Simulation summary

r2SCAN predicts that InPt₂AcLi [I4̄m2] has a cell volume per atom of 21.7 Å³/atom.
r2SCAN gives Co₅ZrSc₂B₂ [P4/mbm] a cell volume per atom of 12.1 Å³/atom.
r2SCAN predicts that AgIrO4 [P-1] has a cell volume per atom of 12.6 Å³/atom.
r2SCAN+rVV10 gives GaHI₄ [P1̄] a cell volume per atom of 35.3 Å³/atom.
r2SCAN gives Pd₁₄FeNb [P4/mmm] a cell volume per atom of 14.9 Å³/atom.
r2SCAN gives Al₂GaRh₅ [Pbam] a cell volume per atom of 13.6 Å³/atom.
r2SCAN predicts that Sc2Pt2Si [C2/c] has a cell volume per atom of 17.4 Å³/atom.
r2SCAN+U gives Ra2CuAmO6 [I4/mmm] a cell volume per atom of 15.2 Å³/atom.
r2SCAN+rVV10 gives Cr2SbTe6 [P-31m] a cell volume per atom of 27.7 Å³/atom.
r2SCAN predicts that MoNb₄Sb₄ [I4/m] has a cell volume per atom of 21.2 Å³/atom.
r2SCAN+rVV10 predicts that C₁₄H₁₂Br₄ [P1̄] has a cell volume per atom of 12.0 Å³/atom. Experiment gives C14H12Br4 (P-1) a volume of 12.28 Å³/atom (100 K, diffraction).
r2SCAN+rVV10 predicts that SrRbSbS₄ [P2₁/m] has a cell volume per atom of 29.7 Å³/atom.
r2SCAN+U predicts that Cr₂YGdO₈ [I4̄m2] has a cell volume per atom of 13.4 Å³/atom.
r2SCAN predicts that OsCa₂Na₂O₆ [C2/m] has a cell volume per atom of 14.0 Å³/atom.
r2SCAN+rVV10 predicts that Rb2Ag2SnCl6 [C2/m] has a cell volume per atom of 29.8 Å³/atom.
r2SCAN+rVV10 predicts that ScAc₂Cs₃S₆ [C2/m] has a cell volume per atom of 31.5 Å³/atom.
r2SCAN gives PtNi₂Ta₂ [P4/mbm] a cell volume per atom of 14.2 Å³/atom.
r2SCAN gives InZrCu₂ [P6₃/mmc] a cell volume per atom of 16.7 Å³/atom. In experiments on InZrCu2 (Fm-3m), the volume is 16.15 Å³/atom (diffraction).
r2SCAN predicts that Ga₃Ir₄Sr₂Ge [P4̄m2] has a cell volume per atom of 19.1 Å³/atom.
r2SCAN gives ZnIr₃ [Imm2] a cell volume per atom of 14.0 Å³/atom.
r2SCAN predicts that Rh₃V₂MgSb₃ [Cc] has a cell volume per atom of 18.6 Å³/atom.
r2SCAN+U predicts that Np₂RbF₁₁ [Ibam] has a cell volume per atom of 21.1 Å³/atom.
r2SCAN gives GaNiV₄C₂ [P6̄m2] a cell volume per atom of 11.3 Å³/atom.
r2SCAN+U gives PbNiS₂O₈ [C2/m] a cell volume per atom of 13.0 Å³/atom.
r2SCAN+rVV10 gives NpIn₂CdCl₈ [P2/m] a cell volume per atom of 30.3 Å³/atom.
r2SCAN+rVV10 predicts that IrThSb [F4̄3m] has a cell volume per atom of 25.2 Å³/atom.
r2SCAN+rVV10 predicts that UHfS4 [Imma] has a cell volume per atom of 26.1 Å³/atom.
r2SCAN+rVV10 predicts that VTaTl₆S₈ [P4̄3m] has a cell volume per atom of 27.2 Å³/atom.
r2SCAN gives SrAg2Au4 [I4/mmm] a cell volume per atom of 20.3 Å³/atom.
r2SCAN+rVV10 gives C₂₂H₂₄N₂O₆ [P1̄] a cell volume per atom of 8.1 Å³/atom.
r2SCAN predicts that ZnZr₅Sb₂ [I4/mcm] has a cell volume per atom of 21.4 Å³/atom.
r2SCAN predicts that AlZnPt₂ [I4/mmm] has a cell volume per atom of 14.2 Å³/atom.